Calculated properties

| Crystal | Space group | Case | Theory | Cell volume per atom [Å3/atom] | measured |
|---|---|---|---|---|---|
| niobium oxide phosphate | P4/nmm | - | HSE06 | 12.2 | NbPO5 (P4/n): volume = 11.97 Å³/atom (298 K, diffraction) |
| Co1 Hf2 V3 | R-3m | [11-20] axis strained uniaxially by -1% | SevenNet-0 (machine-learned potential) | 15.8 | - |